Computed values

Task: estimate the HSE06 result for Ge5Si9 [R3m] (+1.5% uniaxial strain along [0001]).
Answer: calculated band gap 1.03 eV

Task: estimate the r2SCAN+rVV10 result for Sn2SiGe3 [P3m1] (+2% biaxial strain in the (0001) plane).
Answer: density of states within about 0.2 eV of the Fermi level 0.042 states/eV per atom

Task: estimate the HSE06@PBE result for ZrOS [P3m1].
Answer: calculated smallest direct gap 3.462 eV

Q: What does PBE+D3(BJ) give for ordered SnS0.5Se1.5 [Pm]?
A: The lattice constant a is 5.952 Å, the lattice constant b is 3.794 Å, the lattice constant c is 6.562 Å, the density is 5.675 g/cm³, the mean distance to the nearest neighbour is 2.663 Å and the β of the conventional cell is 90.02 °.

Task: estimate the PBE+U result for Gd2TlP2 [Cmc21].
Answer: volume 24.4 Å³/atom

Q: What does r2SCAN give for AlH3 [R-3c] (-2.4% biaxial strain in the (0001) plane, other dimensions held)?
A: The electron effective mass is 0.34 m_e.

Q: What does HSE06@PBE give for a two-dimensional crystal of WTe2?
A: The ionization potential is 4.82 eV.

Q: What does PW91 give for ordered Ba0.5Ca0.5TiO3 [P4/mmm] (+2% uniaxial strain along [001], other dimensions held)?
A: The calculated band gap is 1.76 eV.

Task: estimate the PET-OMat-S (machine-learned potential) result for Sn3Si4C5Ge2 [Cm] (at 1.5 GPa).
Answer: volume 15.5 Å³/atom

Task: estimate the vdW-DF-cx result for La2PtO4 [I4/mmm].
Answer: volume 14.9 Å³/atom

Task: estimate the LAK result for Pb3ZrTi2O9 [P4/mmm] (remark: doubtful: it includes the strain energy of another functional's geometry).
Answer: formation energy -2.68 eV/atom

Task: estimate the PBE result for trigonal Te [P3121].
Answer: lattice constant a 4.516 Å, lattice constant c 5.954 Å, density 6.045 g/cm³, mean distance to the nearest neighbour 2.891 Å, shortest distance from Te to its first shell of neighbours 2.891 Å and longest distance from Te to its first shell of neighbours 2.891 Å
When it is measured, a = 4.457, c = 5.927 Å (A8, hexagonal, 298 K) and the density is 6.25 g/cm³ (hexagonal-rhombohedral).

Task: estimate the PBEsol result for α-Sn [Fd-3m].
Answer: lattice constant a 6.530 Å, density 5.663 g/cm³ and mean distance to the nearest neighbour 2.828 Å
Experimentally, it has a = 6.46 Å (gray tin, diamond, 298 K) and a density of 5769 kg/m³ (α, 293 K).

Q: What does PBEsol give for a two-dimensional crystal of HfVSe4 (+0.5% uniaxial strain along a shortest lattice vector)?
A: The work function is 5.36 eV.

Q: What does PET-OMat-S (machine-learned potential) give for TiNbN2 [P2/m]?
A: The lowest optical phonon at the zone centre (negative if imaginary) is -85.88 cm⁻¹.

Q: What does PBE0@PBE give for CdZnTe2 [R3m]?
A: The calculated band gap is 2.25 eV.

Task: estimate the PBEsol result for a two-dimensional crystal of HfSnS2Se2 (-0.8% biaxial strain in its plane).
Answer: mean distance to the nearest neighbour 2.592 Å, height between the outermost atoms 3.254 Å, shortest distance from Hf to its first shell of neighbours 2.532 Å and longest distance from Hf to its first shell of neighbours 2.703 Å

Q: What does PBEsol give for a two-dimensional crystal of PtSSe (+4.8% biaxial strain in its plane)?
A: The energy relative to the unstrained cell is 52.57 meV/atom and the mean in-plane stress, positive in tension is 4.336 N/m.

Q: What does r2SCAN give for Pd3Nb2Se8 [Pbam]?
A: The formation energy is -0.73 eV/atom.

Q: What does MACE-MPA-0 (machine-learned potential) give for ordered In0.5Al1.5O3 [R3] (+2% biaxial strain in the (0001) plane)?
A: The volume is 10.0 Å³/atom.

Q: What does PBE give for Ba3Hf2SnO9 [P4/mmm]?
A: The electron effective mass is 0.43 m_e.

Q: What does PET-MAD-S 1.6 (machine-learned potential) give for Ge3As4 [P63/m]?
A: The formation energy is 0.23 eV/atom.

Task: estimate the PBE result for ordered MnS0.5Te0.5 [P21/m] (-1.6% uniaxial strain along [001]).
Answer: magnetic moment 0.00 μB/atom

Task: estimate the PBEsol+D3(BJ) result for trigonal Se [P3221].
Answer: lowest optical phonon at the zone centre (negative if imaginary) 127.2 cm⁻¹

Task: estimate the MACE-MPA-0 (machine-learned potential) result for GeBi2S2Te2 [Cm].
Answer: lowest optical phonon at the zone centre (negative if imaginary) -130.9 cm⁻¹

Q: What does PBEsol give for T2-Mo5B2Si?
A: The density of states within about 0.4 eV of the Fermi level is 0.612 states/eV per atom.

Task: estimate the PBE result for a two-dimensional crystal of PbSe.
Answer: lattice constant a 4.403 Å, mean distance to the nearest neighbour 2.820 Å and height between the outermost atoms 2.875 Å

Task: estimate the rev-vdW-DF2 result for graphite (C) [P63/mmc].
Answer: lattice constant a 2.465 Å, lattice constant c 6.574 Å, density 2.306 g/cm³, mean distance to the nearest neighbour 1.423 Å and shortest distance from C to another atom 1.423 Å
Experiment gives it a = 2.46, c = 6.73 Å (graphite) and a density of 2.3 g/cm³ (graphite, HOPG).

Task: estimate the LDA result for antifluorite K2Se [Fm-3m] (+3% biaxial strain in the (001) plane).
Answer: volume 36.1 Å³/atom
When unstrained K2Se (Fm-3m) is measured, the volume is 37.69 Å³/atom (diffraction).

Q: What does r2SCAN give for CuBiS3 [R-3c] (at 6 GPa) (remark: doubtful)?
A: The density of states within about 0.2 eV of the Fermi level is 0.327 states/eV per atom.

Q: What does mBJ give for LuGe2TaO6 [P4/mmm]?
A: The calculated smallest direct gap is 0.712 eV.

Q: What does PET-OMat-S (machine-learned potential) give for Cu6S2HCl [C2]?
A: The lowest optical phonon at the zone centre (negative if imaginary) is 40.60 cm⁻¹.